DFT results

At the LDA level, tetragonal In$_{5}$GaN$_{6}$ (space group P$\bar{4}$m2, #115) shows a calculated band gap of 0.0 eV.

At the LDA level, rhombohedral CsICl$_{2}$ (space group R$\bar{3}$m, #166) shows a calculated band gap of 2.0 eV.

At the PBE level, cubic TaMo$_{3}$ (space group Fm$\bar{3}$m, #225) shows a calculated band gap of 0.0 eV.

At the GW (G0W0@PBEsol) level, MgZnO2 (space group P-4m2) shows a calculated band gap of 3.7 eV. In experiments on Mg0.5Zn0.5O (alloy), the band gap is 4.5 eV (film, metastable solid solution).

According to r²SCAN+rVV10, the (110) surface of Ba2YNbO6 (space group Fm-3m) (12.0 Å film) has a calculated band gap of 2.8 eV. Experimentally, bulk Ba2YNbO6 (Fm-3m) has a band gap of 3.8 eV (powder, diffuse reflectance).

According to LDA, the (100) surface of TaNbSe8 (space group P422) (12.0 Å film) has a calculated band gap of 0.0 eV.

At the HSE06 level, rhombohedral Mg$_{2}$CdZn$_{3}$O$_{6}$ (space group R3, #146) shows a calculated band gap of 2.9 eV.

According to HSE06, a (0001) slab of A-type Sc$_{2}$O$_{3}$ (11.1-Å-thick slab) has a calculated band gap of 5.7 eV. Measurements on bulk Sc2O3 (bixbyite, Ia-3) find a band gap of 6.3 eV.

According to HSE06@PBE, a slab cut parallel to the (110) plane of AlN (approximately 11 Å thick) has a calculated band gap of 3.9 eV.

According to PBEsol, a (001) slab of monoclinic Li$_{9}$Al$_{4}$ (space group C2/m, #12) (10.3-Å-thick slab) has a calculated band gap of 0.0 eV.

At the r2SCAN level, Zr2Ir (space group I4/mcm) shows a calculated band gap of 0.0 eV. Experiment gives Zr2Ir (I4/mcm) a band gap of 0 eV (a metal, no gap).

At the r2SCAN level, a (001) slab of B19 WIr (19.4-Å-thick slab) shows a calculated band gap of 0.0 eV.

At the WC level, Zr3Cu2Pd2Si2 (space group Amm2) shows a calculated band gap of 0.0 eV.

At the HSE06+D3(BJ) level, a (010) slab of monoclinic ordered In$_{0.6}$Al$_{0.4}$As$_{0.8}$Sb$_{0.2}$ (space group Cm, #8) (8.5-Å-thick slab) shows a calculated band gap of 1.7 eV.

At the HSE06@PBE level, a (11$\bar{2}$0) slab of rhombohedral ordered CsBr$_{0.5}$Cl$_{0.5}$ (space group R$\bar{3}$m, #166) (7.5-Å-thick slab) shows a calculated band gap of 4.9 eV.

According to HSE06, a sheet of W2S3Se (space group Cm) (1 layer) has a calculated band gap of 2.4 eV.

At the HSE06@PBE level, a (110) slab of cubic TlI (14.9-Å-thick slab) shows a calculated band gap of 2.4 eV. Experimentally, bulk TlI (Cmcm) has a band gap of 2.8 eV.

At the PBE+D3(BJ) level, a two-dimensional crystal of monoclinic ordered Hf$_{0.75}$Zr$_{0.25}$SSe (space group Pm, #6) (2L) shows a calculated band gap of 0.5 eV.

At the PBE level, a (110) slab of orthorhombic ScVSi$_{4}$ (space group F222, #22) (4.1-Å-thick slab) shows a calculated band gap of 0.0 eV.

According to PBE0@PBE, a (100) slab of orthorhombic ordered Sn$_{0.5}$Ge$_{0.5}$O$_{2}$ (space group Cmmm, #65) (16.3-Å-thick slab) has a calculated band gap of 2.7 eV.

At the optB88-vdW level, MoReSe4 (space group Cm) shows a calculated band gap of 0.0 eV.

At the r2SCAN level, a (010) slab of orthorhombic Sr$_{3}$P$_{4}$ (space group Fdd2, #43) (4.3-Å-thick slab) shows a calculated band gap of 1.6 eV.

According to HSE06, monoclinic Bi$_{4}$Se$_{3}$ (space group C2/m, #12) (remark: doubtful: the step to a band edge, which was taken from another method's bands, may not hold here) has a calculated band gap of 0.2 eV.

At the HSE06 level, a (11$\bar{2}$0) slab of trigonal MgGeN$_{2}$ (space group P3m1, #156) (4.9-Å-thick slab) shows a calculated band gap of 1.9 eV. When MgGeN2 (Pna21) is measured, the band gap is 4.28 eV (film, optical transmittance).